First-principles data

| crystal | space group | case | theory | remark | result | lab value |
|---|---|---|---|---|---|---|
| matlockite-type BaFCl | P4/nmm | - | r²SCAN | - | calculated maximum gap around the Fermi energy 5.954 eV; calculated HOMO-LUMO gap 5.954 eV | - |
| MoTe4Br | No. 2 | - | PBE+D3(BJ) | - | calculated maximum gap around the Fermi energy 0.724 eV; calculated HOMO-LUMO gap 0.724 eV | - |
| potassium metatantalate | No. 221 | substitutional Nb on the Ta site (NbTa), substitution level 1/8 | HSE06@PBE | - | calculated maximum gap around the Fermi energy 3.844 eV; calculated HOMO-LUMO gap 3.844 eV | KTaO3 (Pm-3m): band gap = 3.5 eV (n-type) |
| InAl4P3As2 | No. 160 | - | AM05 | - | calculated maximum gap around the Fermi energy 1.268 eV; calculated HOMO-LUMO gap 1.268 eV | - |
| trizinc diphosphide | No. 206 | substitutional S on the P site (SP) (site 1 of 2), substitution level 1/16 | GGA-PBEsol | - | calculated maximum gap around the Fermi energy 0.330 eV; calculated HOMO-LUMO gap 0.000 eV | undoped Zn3P2 (tetragonal, P42/nmc): band gap = 1.5 eV (direct) |
| GeSiC2 | No. 38 | - | rev-vdW-DF2 | - | calculated maximum gap around the Fermi energy 1.456 eV; calculated HOMO-LUMO gap 1.456 eV | - |
| PbFCl-type bismuth(III) oxybromide | - | neutral Bi vacancy defect (VBi), 24 atoms per supercell | HSEsol | - | calculated maximum gap around the Fermi energy 2.696 eV; calculated HOMO-LUMO gap 0.000 eV; highest spin magnetic moment among all atomic sites 0.305 Bohr magnetons | BiOBr (P4/nmm): band gap = 2.63 eV (undoped, solvothermal microspheres) |
| zinc blende cadmium(II) selenide | No. 216 | substitutional Cu on the Cd site (CuCd), substitution level 1/16 | RPBE | - | calculated maximum gap around the Fermi energy 0.669 eV; calculated HOMO-LUMO gap 0.000 eV | undoped CdSe (zincblende, F-43m): band gap = 1.7 eV (300 K) |
| normal spinel Mg2TiO4 | Fd-3m | neutral Mg vacancy, 28-atom cell | LDA | - | calculated maximum gap around the Fermi energy 4.066 eV; calculated HOMO-LUMO gap 0.000 eV | - |
| Ga3AlAs4 | P3m1 | - | PBEsol+D3 | - | calculated maximum gap around the Fermi energy 0.390 eV; calculated HOMO-LUMO gap 0.390 eV | Ga0.75Al0.25As (alloy, F-43m): band gap = 1.81 eV (film, 300 K, direct, reflectivity) |
| Al5P2As2Sb | No. 44 | neutral Sb-on-Al antisite (SbAl) (next to 4 As), 30 atoms per supercell | PBE0 | doubtful | calculated maximum gap around the Fermi energy 1.044 eV; calculated HOMO-LUMO gap 1.044 eV | - |
| AlIn3N4 | No. 215 | substitutional Fe on the Al site (FeAl), substitution level 1/4 | HSE06 | - | calculated maximum gap around the Fermi energy 1.251 eV; calculated HOMO-LUMO gap 1.251 eV; total spin moment m_s of the cell 5 Bohr magnetons; highest spin magnetic moment among all atomic sites 4.012 Bohr magnetons | - |
| KYS2 | No. 166 | substitutional P on the S site (PS), substitution level 1/26 | GGA-PBEsol | - | calculated maximum gap around the Fermi energy 1.748 eV; calculated HOMO-LUMO gap 0.000 eV | KYS2 (R-3m): band gap = 4.01 eV (doped, band edge in photoluminescence excitation) |
| NaCl-type cadmium monosulfide | - | - | PBE0@PBE | - | calculated maximum gap around the Fermi energy 1.804 eV; calculated HOMO-LUMO gap 1.804 eV | CdS (phase not stated): band gap = 2.4 eV (bulk macrocrystals) |
| rutile TiO2 | P42/mnm | - | PBE0 | - | calculated maximum gap around the Fermi energy 4.083 eV; calculated HOMO-LUMO gap 4.083 eV | band gap = 3.0 eV (rutile) |
| In3GaAl2Sb6 | No. 8 | neutral Sb vacancy defect (VSb) (site 6 of 6), 36 atoms per supercell | RPBE | - | calculated maximum gap around the Fermi energy 0.244 eV; calculated HOMO-LUMO gap 0.000 eV | - |
| GeSi5N8 | Pm | C substituting for N (site 5 of 8), 12.5% C | HSE06@PBE | - | calculated maximum gap around the Fermi energy 2.526 eV; calculated HOMO-LUMO gap 1.510 eV; total spin moment m_s of the cell 1 Bohr magnetons; highest spin magnetic moment among all atomic sites 0.223 Bohr magnetons | - |
| wurtzite aluminium nitride | No. 186 | neutral H in an interstitial position (H_i), 36 atoms per supercell | revPBE | - | calculated maximum gap around the Fermi energy 2.013 eV; calculated HOMO-LUMO gap 0.130 eV | undoped AlN (adamantine, P63mc): band gap = 6.2 eV (300 K) |
| dipotassium telluride | No. 71 | at a (110) biaxial strain of +1% | vdW-DF-cx | - | calculated maximum gap around the Fermi energy 2.093 eV; calculated HOMO-LUMO gap 2.093 eV | - |
| YScIn2N4 | No. 160 | substitutional O on the N site (ON) (next to 3 In and 3 Sc), with 25% oxygen | LDA | - | calculated maximum gap around the Fermi energy 0.220 eV; calculated HOMO-LUMO gap 0.000 eV | - |
| MgZnSi2O6 | No. 146 | - | GGA-PBEsol | - | calculated maximum gap around the Fermi energy 4.549 eV; calculated HOMO-LUMO gap 4.549 eV | - |
| Mg2ZnO3 | No. 71 | substitutional N on the O site (NO) (site 1 of 2), substitution level 1/15 | GGA-PBEsol | - | calculated maximum gap around the Fermi energy 2.371 eV; calculated HOMO-LUMO gap 0.000 eV | - |
| MgZn2O3 | No. 4 | - | HSE06@PBE | - | calculated maximum gap around the Fermi energy 3.316 eV; calculated HOMO-LUMO gap 3.316 eV | MgZn2O3 (alloy, P63mc): band gap = 3.99 eV (film, optical transmission) |
| LaYTa2O8 | P2 | - | HSE06@PBE | - | calculated maximum gap around the Fermi energy 5.857 eV; calculated HOMO-LUMO gap 5.857 eV | - |